Calculated properties

cubic perovskite SrVO₃, AFM, alternating (110) planes
functional: PBE
mean density of states in a window of roughly ±0.4 eV centred on EF: 0.341 states/eV per atom

tetragonal sodium bismuth titanate (space group No. 99)
functional: HSE06
computed smallest valence-to-conduction band gap at the same k-point: 4.103 eV
experimental value: Bi0.5Na0.5TiO3 (rhombohedral perovskite, R3c): band gap = 3.3 eV

cubic perovskite BaRuO3 (space group Pm-3m), +1.5% shear strain between [110] and [001]
functional: PBEsol
average nearest-neighbor distance: 2.152 Å
minimum first-shell coordination distance d_min of Ru: 1.990 Å
longest Ru bond length in the first coordination shell: 1.990 Å

monoclinic AlGaNAs (space group No. 7)
functional: PBE
average of the 4 shortest interatomic distances from the As site: 2.434 Å

alpha-TeO2 (space group P41212), -1.2% uniaxial strain along [110]
functional: PBEsol
softest optical mode frequency at q = 0 (negative if unstable): 62.32 1/cm
average high-frequency dielectric constant: 6.192
mean long-wavelength refractive index: 2.488
experimental value: unstrained TeO2 (P41212): refractive index = 2.35; unstrained TeO2 (alpha, tetragonal paratellurite, P41212): electronic permittivity = 5.38 (single crystal, along c, 300 K, FT-IR reflectance)

SnGe (space group F-43m), at 4 GPa
functional: PBEsol
remark: doubtful
mean density of states in a window of roughly ±0.2 eV centred on EF: 0.025 states/eV per atom

trigonal In₃P₂Sb (space group No. 156)
functional: MACE-MPA-0 (machine-learned potential)
bulk modulus K: 53 GPa

rhombohedral ordered Zn₀.₅Hg₀.₅Te (space group No. 160), under biaxial strain of -2% in the (0001) plane
functional: PBE
average volume per atom: 32.0 Å^3/atom

chalcopyrite CuInS2 (space group I-42d), -2% biaxial strain in the (001) plane
functional: PBE
strain energy Es: 4.116 meV atom⁻¹
mean in-plane stress (negative in compression): -1.420 GPa

In3Cu5O4 (space group P2)
functional: PBEsol+D3(BJ)
remark: doubtful: it includes the strain energy of another functional's geometry
ΔHf: -0.37 eV/atom

hexagonal yttrium disilicide (space group No. 191), in the unit cell of YGa₂
functional: PBEsol
average nearest-neighbor distance: 2.648 Å
average of the 3 shortest interatomic distances from the Si site: 2.402 Å

Sc3Fe2Si3 (space group Cmcm), +1.12% shear strain between [100] and [010]
functional: TPSS
mean density of states in a window of roughly ±0.4 eV centred on EF: 0.599 states/eV per atom

monoclinic ordered Sc₀.₂₅Al₀.₇₅N (space group No. 8)
functional: LDA
computed Eg: 3.76 eV

tetragonal Sr₂ZrSnO₆ (space group No. 123), in the unit cell of Ba₂ZrSnO₆
functional: AM05
remark: doubtful
conduction-band effective mass: 0.39 m_0

cubic TlAlO₂ (space group No. 227)
functional: PBEsol
density: 6.821 g/cc
average nearest-neighbor distance: 2.129 Å
a: 8.005 Å
average of the 20 shortest interatomic distances from the Tl site: 3.378 Å

MoSTe (space group P-3m1), -0.8% biaxial strain in the (0001) plane
functional: PBE+D3(BJ)
strain energy Es: 1.904 meV atom⁻¹
mean in-plane stress (negative in compression): -1.738 GPa

ZnSnN2 (space group R3m), at 3 GPa
functional: PBEsol
average volume per atom: 13.2 Å^3/atom

tetragonal Ba₂SnRuO₆ (space group No. 123)
functional: PBE
density: 7.052 g/cc
average nearest-neighbor distance: 2.208 Å
a: 4.086 Å
c lattice constant: 8.328 Å
average of the 6 shortest interatomic distances from the Sn site: 2.069 Å

tetragonal LaGdV₂O₆ (space group No. 123)
functional: PBE
remark: not the ground state
average volume per atom: 11.6 Å^3/atom

trigonal Al₂NP (space group No. 156)
functional: PBEsol
bulk modulus K: 117 GPa

trigonal HfNbCr₂Al₂C₂ (space group No. 156)
functional: AM05
computed Eg: 0.00 eV

tetragonal MgCu₂S₂ (space group No. 115)
functional: HSE06
computed Eg: 1.41 eV

trigonal CdZnSSe (space group No. 156)
functional: Stillinger-Weber (force field)
bulk modulus K: 68 GPa

cubic cerium hexaboride (space group No. 221)
functional: SevenNet-l3i5 (machine-learned potential)
average volume per atom: 10.0 Å^3/atom
experimental value: volume = 10.16 Å³/atom (338 K, diffraction)